DFT results

Calculations on the cadmium cobalt oxide Cd2Co3O8 [C2/m] with r2SCAN yield a largest atomic moment of 0.77 μB, a magnetisation of 0.00 T and a lead of parallel spins over the best other order of -3.3 meV per magnetic atom.
Calculations on the yttrium palladium germanide YPd2Ge [Pnma] with r2SCAN yield a volume of 18.2 Å³/atom.
Calculations on LaHo3S6 [P21/m] with GW (G₀W₀@r2SCAN) (remark: 4f levels left out) yield a calculated band gap of 2.33 eV.
Calculations on the calcium cadmium oxide CaCdO2 [P4/mmm] with r2SCAN yield a formation energy of -2.25 eV/atom.
Calculations on intermetallic ThMnGa3 [P42/mmc] with r2SCAN yield a volume of 19.1 Å³/atom.
Calculations on bismuth orthoborate (BiBO3) [R3m] with r2SCAN+D4 yield an energy above competing phases of 46 meV/atom.
Calculations on intermetallic Y4Os3Ga5 [Amm2] with r2SCAN yield a net magnetic moment of 0.00 μB/atom.
With HSE06, we obtain for Bi2AcO4I [P4/mmm] a calculated least direct gap of 2.38 eV.
With DD-r2SCANH with spin-orbit coupling, we obtain for CaPb2TeO6 [R-3] an excess of the least direct gap over the band gap by DD-r2SCANH of 0.00 eV.
With G₀W₀@r2SCAN, we obtain for the calcium aluminum selenide CaAl2Se4 [I-4] (start: r²SCAN) a least direct gap by G0W0 from r2SCAN of 4.71 eV and an excess of the least direct gap over the band gap by G0W0 from r2SCAN of 0.00 eV.
Calculations on cubic perovskite caesium calcium fluoride [Pm-3m] with r2SCAN yield an electronic permittivity by r2SCAN of 2.29.
Calculations on intermetallic LaCuGa3 [I4mm] with r2SCAN yield a volume of 19.1 Å³/atom. In the lab, it shows a volume of 19.17 Å³/atom (293 K, diffraction).
With HSE06, we obtain for the lithium indium aluminum chloride LiIn2AlCl6 [P-3m1] a calculated band gap of 4.35 eV.
Calculations on Rb2NbOBr5 [I4mm] with r2SCAN yield a density of 3.84 g/cm³, an energy above competing phases of 19 meV/atom and a cohesive energy of 3.69 eV/atom.
Calculations on (PCl4)(ICl2) [P-421m] with r2SCAN+rVV10 yield a net magnetic moment of 0.00 μB/atom.
With HSE06, we obtain for potassium monoferrite (KFeO2) [I-42d] a largest atomic moment of 3.72 μB, a magnetisation of 0.00 T and a lead of parallel spins over the best other order of -305 meV per magnetic atom. Measurements on KFeO2 (Pbca) find an ordered moment of 3.91 μB (for Fe, neutron powder diffraction).